With DFT-r2SCAN, we obtain for the neutral Mo vacancy in wolframite-type MnMoO$_{4}$ (Mo-rich growth conditions) a defect formation energy of 8.3 eV.
With DFT-HSE06, we obtain for Rb3Ta(O2)4 (I-42m) a calculated least direct gap of 5.62 eV.
Calculations on the (021) surface of InSb-IV (Cmcm) with r2SCAN+rVV10 yield a surface energy of 0.5 J/m2.
With DD-r2SCANH with spin-orbit coupling, we obtain for Al1 Li1 Se2 (Pna2$_{1}$, orthorhombic) an excess of the least direct gap over the band gap by DD-r2SCANH of 0.00 eV.
Calculations on O7 V2 Zn2 (P-1, triclinic) (nonmagnetic calculation) with DFT-r2SCAN yield a volume of 13 Å³/atom. When O7 V2 Zn2 (C2/m) is measured, the volume is 12.71 Å³/atom (diffraction).
With HSE06 with spin-orbit coupling where it matters, at 300 K, we obtain for Cd1 N2 Si1 (Pna2$_{1}$, orthorhombic) a density-of-states mass of the holes in HSE06 of 2.05 mₑ.
With DFT-r2SCAN, we obtain for C3 Nb2 Ti2 (C2/m, monoclinic) a density of 6.25 g/cm³, an energy above competing phases of 11 meV/atom, a cohesive energy of 7.24 eV/atom and a states at Fermi level of 0.32 per eV per atom.
With DFT-r2SCAN, we obtain for a dilute Lu solute in W3Mo (Fm-3m) a heat of solution of Lu of 0.96 eV, a heat of solution of Lu at saturation of 0.96 eV, a change of volume by one atom of Lu of 4.7 Å³ and a binding energy of Lu with a vacancy of 0.32 eV.
With DFT-r2SCAN, we obtain for Th3Sn (Pm-3m) (face: (1 0 0)) a surface energy of the lowest termination of (100) of 0.98 J/m² and a work function of the lowest termination of (100) of 3.26 eV.
With r2SCAN+rVV10, we obtain for the (331) surface plane of Ga1 Li1 Mg1 Pd1 (F-43m, cubic) a surface energy of 1.2 J/m2.
Calculations on In36TcTe17Se18 (P3m1) with r2SCAN+rVV10 yield a density of 5.69 g/cm³, an energy above competing phases of 66 meV/atom and a cohesive energy of 3.15 eV/atom.
With r2SCAN+rVV10, we obtain for the (001) surface plane of Sn1 Te5 (P2/m, monoclinic) a work function of 4.7 eV.
Calculations on Cr1 S8 Ti4 (C2/m, monoclinic) with DFT-r2SCAN yield a volume of 18 Å³/atom.
With DFT-r2SCAN, we obtain for the (101) surface plane of Ga1 Pt2 Sr3 (Pnma, orthorhombic) a work function of 2.4 eV.
Calculations on Zn2SnSiP4 (I-4) with an optimally tuned hybrid (PBE-based, with a spin-orbit correction) yield a calculated excess of the least direct gap over the band gap, by the optimally tuned hybrid of 0.22 eV.
With r2SCAN+rVV10, we obtain for the (011) surface plane of B7 Mg1 (Imma, orthorhombic) a surface energy of 3.0 J/m2.